Simulation summary

## rhombohedral CdZn3S2Te2 in No. 160
PET-OMAD-S+D3(BJ) (machine-learned potential) results
K0: 59 GPa

## monoclinic Na2Tl3Br5 in No. 12
PBEsol results
K0: 19 GPa

## L11-ordered AuCu
r2SCAN results
K0: 153 GPa
measured: AuCu (alloy, Fm-3m): bulk modulus 163 GPa ((C11+2C12)/3 from measured elastic constants)

## orthorhombic Fr2CuAgTiTe4 in No. 21
PBEsol results
K0: 24 GPa